Calculations on Ga2AlPAs2 [P3m1] ((0001) biaxial strain, ε_∥ = +1.5%, ε_⊥ = 0) with evGW0@r2SCAN yield a calculated bandgap energy of 1.88 eV.
With r²SCAN, we obtain for PbZnCd2Se2Te2 [Cm] a hole conductivity effective mass (directional harmonic mean) of 0.495 mₑ, a modulus of rigidity (Hill average) of 12.81 GPa, an E_VRH of 34.38 GPa, a highest Γ-point phonon frequency of the simulation cell of 204.0 cm⁻¹, a PbCd3Se2Te2–PbZn3Se2Te2 mixing energy (Cm endmembers as reference) of -7.718 meV atom⁻¹ and a VRH Poisson's ratio of 0.342.
Calculations on SrBe2P2 [P-3m1] with DSH yield a calculated minimum direct band gap of 1.909 eV.
Calculations on CdAu2Al [Cm] with HSE06 yield a calculated bandgap energy of 0.00 eV.
Calculations on Cs2AgRhCl6 [P-3m1] ((10-10) biaxial strain, ε = +1%) with DD-RSH-CAM+SOC yield a calculated bandgap energy of 5.22 eV.
Calculations on IrPt2Al2 [P-3m1] (at a pressure of 10 GPa) with r2SCAN+rVV10 yield an electronic density of states near the Fermi level (within about 0.2 eV) of 0.215 states/eV per atom.
Calculations on γ′-Co4N ((111) biaxial strain, ε = -1.5%) with r2SCAN+SOC yield an electronic density of states near the Fermi level (within about 0.2 eV) of 0.841 states/eV per atom, a maximum local spin moment of 2.080 μ_B and a maximum on-site orbital magnetic moment (absolute value) of 0.077 μ_B. Measurements on Co4N (Pm-3m) find an ordered moment of 1.48 μB (film, for Co, 300 K, XMCD).
Calculations on In4SbN3 [Pm-3m] with HISS yield a calculated bandgap energy of 0.00 eV.
Calculations on Fr2Na2TeSe [Imma] with r²SCAN yield a volume of 38.5 Å³/atom.
With AK13, we obtain for NaLi2Lu3S6 [C2/m] an average high-frequency dielectric constant of 4.471 and a direction-averaged n(0) of 2.115.
Calculations on HfNiGa [I4mm] with PBEsol yield a C13 of 121.8 GPa, a C33 of 218.1 GPa, a C44 of 75.36 GPa, an orientationally averaged unscreened plasma frequency of 4.903 eV, an intraband plasma energy for polarisation parallel to the basal plane of 5.106 eV and a Drude plasma energy ħω_p along the c axis of 4.469 eV.
With r²SCAN, we obtain for HfZr2SiO8 [I-42m] a conduction-band effective mass of 1.51 mₑ.
Calculations on 1T-PtSe2 [P-3m1] (+1.5% uniaxial strain along [11-20], other dimensions held) with r2SCAN+D3(BJ) (remark: without LO-TO splitting) yield a highest Γ-point phonon frequency of 227 cm⁻¹.
With HSE06, we obtain for PdAl2 [Fm-3m] (remark: without LO-TO splitting) a highest Γ-point phonon frequency of 278 cm⁻¹.
With r²SCAN, we obtain for YFe2S3 [P-3m1] (remark: not the ground state) a C44 of -8.87 GPa and a maximum local spin moment of 3.276 μ_B.
Calculations on ScZrTaO6 [P42nm] ((001) biaxial strain, ε = -2.4%) with HSE06 yield an out-of-plane strain normal to (001) of 1.633 %.
With PBEsol, we obtain for BaAgO2 [Cmcm] a volume of 17.5 Å³/atom.
Calculations on Nb5VMo2 [C2] (-4.5% uniaxial strain along [100], other dimensions held) with PET-OMat-S (machine-learned potential) (remark: without LO-TO splitting) yield a highest Γ-point phonon frequency of 272 cm⁻¹.
Calculations on FrNa2AsTe4 [I-42m] with r2SCAN+D3(BJ) yield a formation energy of -0.63 eV/atom.
Calculations on ε-Bi2O3 ((100) biaxial strain, ε = +3%) with PBEsol yield a volume of 18.0 Å³/atom. As measured, unstrained Bi2O3 (Pccn) has a volume of 17.62 Å³/atom (293 K, diffraction).
With PBEsol, we obtain for Mg4RhCu [I422] (+4.5% [110]/[001] shear strain) (remark: without LO-TO splitting) a highest Γ-point phonon frequency of 298 cm⁻¹.
Calculations on TiMnPt2 [I4/mmm] with SevenNet-l3i5 (machine-learned potential) yield a volume of 15.2 Å³/atom.
Calculations on KCu4S3 [P4/mmm] with r²SCAN yield a volume of 17.3 Å³/atom.
Calculations on CsRbAuCl [R3m] with PET-MAD-S 1.6 (machine-learned potential) yield a volume of 41.5 Å³/atom.